{"compound": "Cu2TiBr6", "space_group": "P-3", "method": "r2SCAN", "volume [Å³/atom]": 27.2}
{"compound": "triclinic Li11Co6O18", "space_group": "#1", "method": "r2SCAN+U", "volume [Å³/atom]": 8.2}
{"compound": "orthorhombic MgAg2Sn", "space_group": "#59", "method": "PBE", "volume [Å³/atom]": 20.0}
{"compound": "cubic Ni3Si", "space_group": "#221", "system": "spin-paired calculation", "method": "r2SCAN", "volume [Å³/atom]": 10.4}
{"compound": "AuCu3-type UAl3", "method": "PBE", "volume [Å³/atom]": 19.5, "measured": "volume = 19.23 Å³/atom (diffraction)"}
{"compound": "palmierite-type Ba3V2O8", "method": "r2SCANh", "volume [Å³/atom]": 15.8, "measured": "volume = 15.79 Å³/atom (diffraction)"}
{"compound": "cubic Mg2Sn", "method": "r2SCAN", "volume [Å³/atom]": 25.8, "measured": "volume = 25.73 Å³/atom (diffraction)"}
{"compound": "triclinic RbMoS2", "space_group": "#2", "method": "r2SCAN+rVV10", "volume [Å³/atom]": 20.4}
{"compound": "trigonal KFeIO6", "space_group": "#149", "method": "r2SCAN+U", "volume [Å³/atom]": 15.1}
{"compound": "monoclinic Sm(OH)F2·H2O", "space_group": "#8", "method": "vdW-DF-cx", "volume [Å³/atom]": 10.8}
{"compound": "tetragonal SrZnBr4", "space_group": "#114", "method": "r2SCAN+rVV10", "volume [Å³/atom]": 30.1}
{"compound": "Ti2PbBi", "space_group": "P-6m2", "method": "r2SCAN", "volume [Å³/atom]": 23.5}
{"compound": "monoclinic LiTlCd2O4", "space_group": "#8", "method": "r2SCAN", "volume [Å³/atom]": 14.8}
{"compound": "α-NaSbS2", "method": "r2SCAN", "volume [Å³/atom]": 24.3, "measured": "NaSbS2 (P-1): volume = 23.95 Å³/atom (diffraction)"}
{"compound": "orthorhombic BePO2F3", "space_group": "#24", "method": "PBE", "volume [Å³/atom]": 17.5}
{"compound": "orthorhombic CsK2H3", "space_group": "#71", "method": "r2SCAN+rVV10", "volume [Å³/atom]": 26.1}
{"compound": "Cs2Ni(PO4)(OH)", "space_group": "P21/m", "method": "r2SCAN", "volume [Å³/atom]": 19.4}
{"compound": "orthorhombic CsAg3HgTe3", "space_group": "#67", "method": "r2SCAN+rVV10", "volume [Å³/atom]": 29.9}
{"compound": "BeCr2S4", "space_group": "Imma", "method": "r2SCAN", "volume [Å³/atom]": 16.4}
{"compound": "cubic ThB6", "space_group": "#221", "system": "spin-paired calculation", "method": "r2SCAN", "volume [Å³/atom]": 9.9, "measured": "ThB6 (Pm-3m): volume = 9.80 Å³/atom (diffraction)"}
{"compound": "rhombohedral NaZn4Bi3", "space_group": "#166", "method": "PBE", "volume [Å³/atom]": 27.6}
{"compound": "cubic MnPt6In", "space_group": "#225", "method": "r2SCAN", "volume [Å³/atom]": 15.6}
{"compound": "cubic Mg2IrAg", "space_group": "#225", "method": "r2SCAN", "volume [Å³/atom]": 16.0}
{"compound": "tetragonal YMg2Rh3", "space_group": "#123", "method": "r2SCAN", "volume [Å³/atom]": 16.5}